First-principles data

orthorhombic ScSI (space group No. 59) was studied in vdW-DF3-opt2, where its volume per atom equals 28.8 Å³/atom.

In the lab, WAl6Ca4O16 (I-43m) shows a = 9.29 Å (diffraction). Within r2SCAN meta-GGA, aluminate sodalite WAl6Ca4O16 (space group No. 217) is found to have a unit cell dimension a of 9.358 Å.

When NaF (Fm-3m) is measured, the bulk modulus is 46.5 GPa (rocksalt, 293 K). rock-salt NaF (space group Fm-3m) was studied in OFR2, where its bulk elastic modulus equals 54 GPa.

trigonal Ta2NiBa3O9 (space group No. 164) (r2SCAN-optimized structure) was studied in HSE06 hybrid DFT (remark: on the structure from r²SCAN), where its optical dielectric constant equals 4.35.

Experimentally, Re2C (P63/mmc) has a bulk modulus of 405 GPa (powder XRD under compression). hexagonal Re2C (space group No. 194) was studied in r²SCAN+D3, where its bulk elastic modulus equals 434 GPa.

Within PBE0, baryte (BaSO4) is found to have a second-order elastic constant C33 of 101 GPa, a second-order elastic constant C44 of 4.1 GPa and a second-order elastic constant C66 of 19.7 GPa.

In experiments on Be4B (P4/nmm), a = 3.365, c = 7.05 Å (tetragonal). Within LAK, tetragonal Be4B (space group No. 129) is found to have a unit cell dimension a of 3.349 Å and a cell length c of 7.003 Å.

As measured, Rb2ZrF6 (P-3m1) has a = 6.16, c = 4.82 Å (diffraction). Rb2ZrF6 (space group P-3m1) was studied in rev-vdW-DF2, where its unit cell dimension a equals 6.134 Å and its cell length c equals 4.790 Å.

cubic CuF (space group No. 216) was studied in MS2, where its volume per atom equals 13.8 Å³/atom.

When BiKSe2 (R-3m) is measured, a = 4.264, c = 23.029 Å (298 K, synchrotron powder diffraction). Within optB86b-vdW, β-BiKSe2 is found to have a unit cell dimension a of 4.268 Å and a cell length c of 22.920 Å.

Within rev-vdW-DF2, KOs2O6 (space group Fd-3m) is found to have a μ_spin(Os) of 0.00 μ_B.

Within CAM-B3LYP, Ba2ZnWO6 (space group Fm-3m) (on the r2SCAN structure) is found to have a calculated Eg (direct) of 7.72 eV.